Within optB86b-vdW, Al$_{9}$NiRu$_{2}$Mo$_{4}$ (P4mm, #99) (remark: doubtful: it includes the strain energy of another functional's geometry) is found to have a formation energy of -0.20 eV per atom.
Cr7Ru (I4/mmm) was studied in MACE-MPA-0 (machine-learned potential), where its elastic constant C44 equals 104.3 GPa, its Poisson's ratio (Hill average) equals 0.266, its longitudinal speed of sound in a polycrystal equals 6.755 km/s, its transverse speed of sound in a polycrystal equals 3.814 km/s and its elastic Debye temperature equals 549.6 K.
Measurements on unstrained SrNiO3 (P63/mmc) find a = 5.355, c = 4.86 Å. hexagonal strontium nickelate (+3% axial strain in the [1$\bar{1}$00] direction) was studied in HSE06, where its lattice constant a equals 5.495 Å, its lattice constant c equals 4.723 Å, its density equals 5.329 g/cm³, its mean distance to the nearest neighbour equals 2.013 Å, its shortest distance from Sr to its first shell of neighbours equals 2.674 Å and its longest distance from Sr to its first shell of neighbours equals 2.963 Å.
La2PtPd (Pmc21) was studied in PET-OMat-S (machine-learned potential), where its lowest optical phonon at the zone centre (negative if imaginary) equals 49.44 cm⁻¹.
Within r2SCAN, Ga$_{2}$Au$_{2}$Pd$_{3}$ (C2/m, #12) (-2% axial strain in the [001] direction) (remark: doubtful: the cells may differ in a second way, such as a distortion that only some of them made, so their differences needn't come from the stated change) is found to have a mean transverse strain of 1.417 %.
Experiment gives AgInSe2 (I-42d) a formation enthalpy of -241.8 kJ/mol. silver indium selenide (R$\bar{3}$m, #166) was studied in SevenNet-l3i5 (machine-learned potential), where its formation energy equals -0.33 eV per atom.
hafnium germanate (Cmmm, #65) (-3.6% biaxial strain parallel to (100)) was studied in PBEsol, where its onset of strong absorption (10 per μm) equals 4.932 eV, its reflectance at 589 nm equals 14.16 %, its refractive index at 589 nm equals 2.206, its extinction coefficient at 589 nm equals 0.005 and its extinction coefficient at 193 nm equals 0.855.
Sc5Ge3 (P63/mcm) (-1.5% biaxial strain in the (0001) plane) was studied in HSE06 (remark: doubtful: the average over energy may be far from the value at the Fermi level itself, and can even change the other way), where its density of states within about 0.4 eV of the Fermi level equals 0.410 states/eV per atom.
InLa$_{2}$Te (R$\bar{3}$m, #166) (C2/m ordering) was studied in PBEsol, where its density of states within about 0.4 eV of the Fermi level equals 0.645 states/eV per atom and its energy relative to the R-3m order equals 0.003 meV/atom.
Within r2SCAN, Mn$_{2}$YO$_{6}$ (P$\bar{3}$1m, #162) is found to have a lattice constant a of 4.891 Å, a lattice constant c of 4.865 Å, a density of 4.856 g/cm³ and a mean distance to the nearest neighbour of 1.913 Å.
Within PBEsol, Hf6PtSn (P-3) (+4.5% biaxial strain in the (0001) plane) is found to have a volume of 20.9 Å³ per atom.
C$_{13}$H$_{11}$Br$_{2}$N$_{2}$Sb (Cm, #8) (P = 4 GPa) was studied in r2SCAN (remark: without LO-TO splitting), where its highest zone-center phonon equals 3226 cm⁻¹.
Within LDA, niobium arsenide (I4$_{1}$md, #109) (strained +0.75% in shear between [100] and [001]) is found to have an energy relative to the unstrained cell of 0.140 meV/atom and a shear stress of 0.499 GPa.
Within MACE-MPA-0 (machine-learned potential), Ga$_{3}$Ni$_{12}$Ir (P4/mmm, #123) is found to have a lowest optical phonon at the zone centre (negative if imaginary) of 68.39 cm⁻¹.
Within HSE06, AlNi$_{6}$Fe$_{5}$ (Immm, #71) (+1.5% [001] uniaxial strain, lateral dimensions fixed) is found to have a density of states within about 0.4 eV of the Fermi level of 0.283 states/eV per atom, a spin polarisation near the Fermi level of -24.02 % and a largest spin moment on one atom of 3.362 μB.
Within HSE06, Ba1 Ni1 O2 (P3₁21, #152) is found to have a magnetic moment of 0.50 μB per atom.
CuRh (P3m1, #156) (P = 2 GPa) was studied in WC, where its density of states within about 0.2 eV of the Fermi level equals 1.060 states/eV per atom and its mean Fermi velocity equals 3.355 10⁵ m/s.
In experiments on InS (Pnnm), the smallest direct gap is 2.58 eV (orthorhombic, single crystal, 10 K, optical absorption). Within HSE06, indium monosulfide (Pnnm, #58) is found to have a calculated smallest direct gap of 2.676 eV and a hole mass (harmonic mean over directions) of 0.684 m_e.
TiPbAs$_{2}$O$_{8}$ (C2/m, #12) was studied in MACE-MPA-0 (machine-learned potential), where its formation energy equals -1.86 eV per atom.
SnGe3Se3Te (Pm) was studied in rev-vdW-DF2, where its volume equals 25.9 Å³ per atom.
Within r2SCAN, PbMg$_{2}$O$_{4}$ (C2/m, #12) is found to have a density of 6.250 g/cm³, a mean distance to the nearest neighbour of 1.997 Å, a lattice constant a of 11.13 Å, a lattice constant b of 3.264 Å, a lattice constant c of 5.146 Å and a β of the conventional cell of 114.6 °.
Within PET-OMat-S (machine-learned potential), La2NdAg (I4/mmm) is found to have a bulk modulus of 31 GPa.
Within r2SCAN, NbHfN (P4/nmm, #129) is found to have a density of 11.24 g/cm³, a mean distance to the nearest neighbour of 2.197 Å, a lattice constant a of 3.286 Å, a lattice constant c of 7.810 Å and a mean distance from the Hf site to its 5 nearest neighbours of 2.300 Å.
C$_{6}$H$_{16}$O$_{4}$P$_{2}$ (P$\bar{1}$, #2) (P = 2 GPa) was studied in rVV10 (remark: doubtful), where its hole mass (harmonic mean over directions) equals 1.476 m_e.
Within r2SCAN, sodium thioarsenate (I$\bar{4}$2m, #121) (remark: doubtful) is found to have an electron effective mass of 0.64 electron masses.
Within MS0, BiZnPd$_{5}$ (P4/mmm, #123) (remark: doubtful: it includes the strain energy of another functional's geometry) is found to have a formation energy of -0.30 eV per atom.
Cs$_{2}$PoI$_{6}$ (Fm$\bar{3}$m, #225) (under biaxial strain of +4.5% in the (110) plane, other dimensions fixed) was studied in PBEsol, where its mean electronic relative permittivity equals 4.737 and its long-wavelength refractive index (mean over directions) equals 2.176.
HfZr$_{4}$SiN$_{2}$ (P$\bar{6}$m2, #187) was studied in r2SCAN, where its formation energy equals -1.12 eV per atom.
Ce2LiCuO2S2 (P21/m) was studied in SevenNet-l3i5 (machine-learned potential), where its volume equals 16.6 Å³ per atom.
AlCr$_{7}$ (I4/mmm, #139) was studied in SevenNet-0 (machine-learned potential), where its lowest optical phonon at the zone centre (negative if imaginary) equals 76.41 cm⁻¹.
Within HSE06, In$_{2}$Ni$_{5}$ (Cccm, #66) (-1.5% biaxial strain parallel to (001)) is found to have a volume of 13.1 Å³ per atom.
Within HSE06, AgCo$_{2}$Hf$_{2}$ (P4/mbm, #127) is found to have a volume of 15.9 Å³ per atom.